Simulation summary

VW4N5 (P-6m2), -0.75% biaxial strain in the (0001) plane by PBE => unit cell dimension a 2.835 Å, lattice parameter c 14.31 Å, density 14.28 g/cm³, average distance from each atom to its closest neighbor 2.160 Å, smallest first-neighbour distance of nitrogen 2.111 Å, maximum distance from N to its first-shell neighbors 2.228 Å
tetragonal ordered Ge0.5Si0.5O2 (#119) by rigid-ion Morse (force field) => cell volume per atom 9.6 Å³/atom
ScInN2 (P-3m1) by PBEsol => heat of formation -0.93 eV atom⁻¹
trigonal WNbRh3Al7 (#149) by PET-OMAD-S (machine-learned potential) => polycrystalline shear modulus in the Voigt-Reuss-Hill approximation 63.09 GPa, VRH-averaged elastic modulus E 166.3 GPa, elastic stiffness c11 239.5 GPa, elastic stiffness c12 129.1 GPa, elastic stiffness c13 89.60 GPa, elastic stiffness c33 277.5 GPa
cubic VCo3N (#221), biaxial ε∥ = +0.5%, (001) plane by PBE => cell volume per atom 10.6 Å³/atom
trigonal ordered Ga0.5Al0.5P (#156) by SevenNet-l3i5+D3(BJ) (machine-learned potential) => minimum optical phonon frequency ω_min at the Γ point (imaginary modes negative) 95.92 cm^-1
CAsH6F, isolated sheet by rev-vdW-DF2 (remark: doubtful) => calculated bandgap energy 5.25 eV
monoclinic PdAu4Cu3Sn4 (#12), -3.6% [001] uniaxial strain, lateral dimensions fixed by PBE => density of states within about 0.4 eV of the Fermi energy 0.328 states/eV per atom
Pd, biaxial ε∥ = -1%, (001) plane by GFN1-xTB (tight binding) => strain energy -0.188 meV per atom, mean biaxial stress (tension positive) -0.248 GPa
cubic WS3 (#221) by WC => cell volume per atom 25.1 Å³/atom
orthorhombic ordered Cd0.5Zn0.5H2 (#65) by SevenNet-l3i5 (machine-learned potential) => cell volume per atom 10.2 Å³/atom
KMn2As2 (I4/mmm) by MACE-MPA-0 (machine-learned potential) (remark: not the ground state) => cell volume per atom 21.3 Å³/atom
orthorhombic CdVO3 (#65) by LDA (remark: without LO-TO splitting) => highest phonon wavenumber at q = 0 (without LO–TO splitting) 876 cm^-1
tetragonal SrPbTi2O6 (#123), uniaxial strain ∥ [001]: -3% by PBE (remark: doubtful) => harmonic mean of the directional hole effective masses 1.723 mₑ
Si4GeSn3 (P2), +1% uniaxial strain along [010] by r2SCAN => unit cell dimension a 5.847 Å, unit-cell edge length b 5.978 Å, lattice parameter c 5.860 Å, density 4.387 g/cm³, average distance from each atom to its closest neighbor 2.490 Å, smallest first-neighbour distance of germanium 2.470 Å
monoclinic HfWO4 (#7) by WC (remark: doubtful: it includes the strain energy of another functional's geometry) => heat of formation -2.61 eV atom⁻¹
Tl2Zn3N2Te (P6/mmm) by LDA => cell volume per atom 24.0 Å³/atom
orthorhombic Ba2FeVO6 (#25), (100) biaxial strain, ε∥ = -4.5%, ε⊥ = 0 by PBEsol (remark: doubtful) => strain energy 36.63 meV per atom
Sc2InGaO6 (R3), +1.5% biaxial strain in the (0001) plane by PW91 => strain energy 5.072 meV per atom, mean biaxial stress (tension positive) 4.912 GPa
orthorhombic TiNiGe2 (#31) by SCAN => density of states within about 0.2 eV of the Fermi energy 0.390 states/eV per atom
trigonal TiSnS3Se (#156) by PET-OMat-S+D3(BJ) (machine-learned potential) => heat of formation -0.88 eV atom⁻¹
trigonal Cu2GaAlO4 (#164) by B3LYP => calculated bandgap energy 3.31 eV [lab value: CuAl0.5Ga0.5O2 (alloy, R-3m): band gap = 2.84 eV (optical absorption)]
Sc4InAlN6 (Cm) by PBEsol => unit cell dimension a 10.36 Å, unit-cell edge length b 3.153 Å, lattice parameter c 8.902 Å, density 5.110 g/cm³, average distance from each atom to its closest neighbor 2.170 Å, ∠(a, c) of the conventional cell 114.9 deg
rhombohedral Ga2S3 (#167) by PBEsol (remark: doubtful) => average distance from each atom to its closest neighbor 2.383 Å